PET-OMat-S+D3(BJ) (machine-learned potential) gives ordered Sc₀.₆Al₀.₄N (space group I4/mmm, #139) an average volume per atom of 10.2 Å^3/atom.
PBE+D3(BJ) predicts that HfZrS2Se2 (space group Cm) (+0.75% uniaxial strain along [001]) has a harmonic mean of the directional hole effective masses of 0.301 m_e, an energy relative to the unstrained structure of 0.449 meV/atom and an applied uniaxial stress (σ > 0 for tension) of 0.887 GPa.
PBE gives a sheet of MoS₂ (in-plane uniaxial ε = +1%, ⊥ shortest lattice translation) a CBM depth below vacuum of 4.31 eV.
PBE+D3(BJ) gives Cu2WS2Se2 (space group Fmm2) (-0.8% uniaxial strain along [010]) an a-axis length of 7.647 Å, a b of 7.752 Å, a lattice constant c of 10.19 Å, a calculated density of 5.859 g cm⁻³, an average nearest-neighbour interatomic distance of 2.298 Å and a minimum first-shell distance around Se of 2.374 Å.
PBEsol gives Ta₂S₅ (space group Pbam, #55) (P = 3 GPa) a calculated Eg^dir of 0.603 eV.
PBEsol predicts that MgCd₂ZnO₄ (space group Pm, #6) (uniaxial strain ε = +3% along [001]) has an average volume per atom of 13.7 Å^3/atom.
SCAN predicts that PbZnTe₂ (space group P4̄m2, #115) has an average volume per atom of 36.5 Å^3/atom.
PBE predicts that HfZr₂TaO₈ (space group C222, #21) (remark: doubtful) has an electronic density of states near the Fermi level (within about 0.4 eV) of 0.295 states/eV per atom.
PBEsol gives RhNiAl2 (space group P4/mmm) (at 6 GPa) an electronic density of states near the Fermi level (within about 0.2 eV) of 0.410 states/eV per atom and a Fermi-surface average of vF of 4.830 10⁵ m/s.
rVV10 predicts that In2ClI (space group Amm2) (+1.2% biaxial strain in the (001) plane) has a me* of 0.27 m_e.
AM05 gives rutile TiO₂ (space group P4₂/mnm, #136) (+1% (001) biaxial strain, out-of-plane dimension fixed) a lowest ω_opt(Γ) (< 0 if imaginary) of -115.8 cm-1.
SevenNet-0 (machine-learned potential) gives Au₂In₆Sn (space group P3̄m1, #164) (biaxial ε∥ = -2.4%, (0001) plane) an energy relative to the unstrained structure of 2.553 meV/atom and an average in-plane stress (tensile positive) of -0.619 GPa.
PBE gives CaTiO3 (space group P4mm) an average volume per atom of 12.8 Å^3/atom. In the lab, CaTiO3 (Pnma) shows a volume of 11.18 Å³/atom (diffraction).
PBE gives Si₆GeC₅ (space group P31m, #157) (+2% (0001) biaxial strain, out-of-plane dimension fixed) an average nearest-neighbour interatomic distance of 1.972 Å, a minimum first-shell distance around Ge of 2.301 Å and a longest Ge–neighbour distance in the first coordination sphere of 2.305 Å.
HSE06@PBE gives LuYO₃ (space group P6₃/mmc, #194) a calculated Eg^dir of 4.809 eV.
HSE06 predicts that Pb₄SSe₂Te (space group C2/m, #12) (uniaxial strain ε = +2% along [010]) has a calculated Eg^dir of 0.823 eV.
MACE-MPA-0 (machine-learned potential) predicts that Na₂TaNbO₆ (space group P4/m, #83) (remark: without LO-TO splitting) has an ω_max(Γ) of 880 cm-1.
PBEsol gives ordered Ga₀.₅Sc₀.₅N (space group Cm, #8) (fixed GaAlN₂ cell) a me* of 0.77 m_e.
RPBE predicts that cristobalite-type BPO₄ (-1.5% uniaxial deformation along [110], cell otherwise fixed) (remark: doubtful) has a harmonic mean of the directional hole effective masses of 3.869 m_e.
r2SCAN gives CsNiSiO₄ (space group P31c, #159) a maximum atom-resolved spin moment of 2.000 μB.
PBEsol gives rock-salt ZnO (+1.6% (001) biaxial strain, out-of-plane dimension fixed) a harmonic mean of the directional hole effective masses of 0.762 m_e, an energy relative to the unstrained structure of 5.600 meV/atom and an average in-plane stress (tensile positive) of 5.857 GPa. As measured, unstrained ZnO (wurtzite, P63mc) has a hole mass of 0.59 m_e.
optB86b-vdW predicts that Ti₄ZnSnN₂ (space group P6̄m2, #187) (biaxial ε∥ = +0.5%, (0001) plane) has an average volume per atom of 13.7 Å^3/atom.
PBEsol predicts that GaAl₂As₃ (space group Imm2, #44) (P = 4.5 GPa) has an a-axis length of 3.941 Å, a b of 11.82 Å, a lattice constant c of 5.568 Å, a calculated density of 4.462 g cm⁻³, an average nearest-neighbour interatomic distance of 2.411 Å and a minimum first-shell distance around As of 2.409 Å.
HSE06@PBE predicts that AgAlTe₂ (space group I4̄2d, #122) (biaxial ε∥ = +1.6%, (001) plane) has a calculated Eg^dir of 1.798 eV. When unstrained AgAlTe2 (chalcopyrite, I-42d) is measured, the band gap is 2.27 eV (direct).